* NbNaOCl$_4$ (C2): r²SCAN+D3(BJ) energy of formation -1.99 eV/atom
* GaAlO3 (R3m): M06-2X calculated smallest direct gap 7.388 eV; vs experiment: GaAlO3 (alloy, R-3c): band gap 6.45 eV (film, XPS energy-loss onset)
* RhNaTe$_2$ (R$\bar{3}$m): r2SCAN (remark: doubtful) mean electron mass 0.41 m_e
* InPd$_2$F$_8$ (C2/m), uniaxial strain ∥ [010]: +1%: HISS volume 14.1 Å³/atom
* CaAgTeI (R-3m): LDA energy of formation -1.19 eV/atom
* ordered Mg$_{0.25}$Cd$_{0.25}$Zn$_{0.5}$O (I$\bar{4}$m2), +2% biaxial strain parallel to (001): r2SCAN lattice constant a 4.526 Å, lattice constant c 8.514 Å, density 6.313 g/cm³, mean distance to the nearest neighbour 2.090 Å, shortest distance from Cd to its first shell of neighbours 2.263 Å, longest distance from Cd to its first shell of neighbours 2.271 Å
* ZnCu$_2$Au (I4/mmm): r2SCAN resistivity times mean free path, ρλ (in the basal plane) 8.044 10⁻¹⁶ Ω m², resistivity times mean free path, ρλ (along c) 7.271 10⁻¹⁶ Ω m²
* Zr$_4$Pt$_4$PbGeSn$_2$ (Cm): PBEsol hole mass (harmonic mean over directions) 0.415 m_e, shear modulus (Hill average) 65.00 GPa, Young's modulus (Hill average) 169.9 GPa, highest zone-centre vibration of the computed cell 230.3 cm⁻¹, energy of mixing from Zr2Pt2GeSn and Zr2Pt2PbSn in the R3m structure 3.020 meV/atom, Poisson's ratio (Hill average) 0.307
* AlGaPN (Pmm2): r2SCAN (remark: without LO-TO splitting) top optical phonon 579 cm-1
* ordered Hg$_{0.5}$Zn$_{0.5}$S$_{0.75}$Te$_{0.25}$ (P3m1): PET-OMAD-S (machine-learned potential) bulk modulus 55 GPa
* Cu$_2$BaGeSe$_4$ (I222), +1.5% equibiaxial strain in (001), other strain components zero: PBEsol lowest optical phonon at the zone centre (negative if imaginary) -33.16 cm⁻¹
* Hf3PtS7Te (R3m): PBEsol (remark: doubtful: the gap is so narrow that the bands may be inverted) mean electron mass 0.53 m_e
* MoO3-II (P21/m), +1.5% uniaxial strain along [001]: optB88-vdW calculated smallest direct gap 2.603 eV; vs experiment: MoO3 (orthorhombic alpha-MoO3, Pnma): smallest direct gap 3.2 eV (nanostructure, diffuse reflectance spectroscopy)
* BaBr$_3$ (P$\bar{1}$): PBEsol static permittivity 9.2
* Si2N2O (Cmc21): r2SCAN static permittivity 5.9; vs experiment: static permittivity 6.1 (orthorhombic, ceramic, sintered with Li2O additive)
* NbRhGe (F-43m), +1% uniaxial strain along [110]: rSCAN calculated band gap 0.81 eV
* AlGaHf (Imma): PBEsol energy of formation -0.46 eV/atom
* CuAu$_2$Si (P4/mmm): vdW-DF3-opt1 volume 15.4 Å³/atom
* wurtzite cadmium(II) telluride (P6$_3$mc), +1.5% equibiaxial strain in (11$\bar{2}$0), other strain components zero: HSE06 calculated smallest direct gap 1.407 eV; vs experiment: CdTe (P63mc): band gap 1.47 eV (film, UV-Vis absorption)
* GaInSSe$_2$ (R3m): PBEsol+D3 calculated smallest direct gap 0.523 eV
* Pb4S2SeTe (R3m): TASK calculated smallest direct gap 1.332 eV
* RuTi$_2$Hf$_2$ (R$\bar{3}$m): r²SCAN+rVV10 density of states within about 0.2 eV of the Fermi level 0.602 states/eV per atom
* Mo$_3$NbS$_4$Se$_2$Te$_2$ (P3m1): rVV10 volume 21.3 Å³/atom
* NiTaGe (P$\bar{6}$2m): PBEsol volume 13.9 Å³/atom
* AlKSe$_2$ (C2): PET-MAD-S 1.6 (machine-learned potential) bulk modulus 15 GPa
* Pd$_3$Pt$_4$Si (I4/mmm), applied [110]–[001] shear of +1.12%: r2SCAN mean distance to the nearest neighbour 2.677 Å, shortest distance from Pt to its first shell of neighbours 2.645 Å, longest distance from Pt to its first shell of neighbours 2.840 Å
* Mg2Be4S3Se3 (P3m1): PBEsol+D3(BJ) hole mass (harmonic mean over directions) 0.538 m_e
* Cs2Li2SSe (P4mm): PBEsol lowest optical phonon at the zone centre (negative if imaginary) 57.53 cm⁻¹, mean electronic relative permittivity 4.491, long-wavelength refractive index (mean over directions) 2.119, birefringence (extraordinary less ordinary index) -0.065
* InPd$_2$Cu (Fm$\bar{3}$m): r2SCAN lowest optical phonon at the zone centre (negative if imaginary) 128.3 cm⁻¹
* Ga$_5$InSb$_6$ (P3m1): PBEsol volume 29.6 Å³/atom
* ZrCu$_2$Na$_2$O$_4$ (C2/m): PBEsol mean electron mass 0.61 m_e
* Y3InN (Pm-3m): r2SCAN electron-phonon coupling constant λ 0.212, electrons' mean free path at 300 K 9.739 nm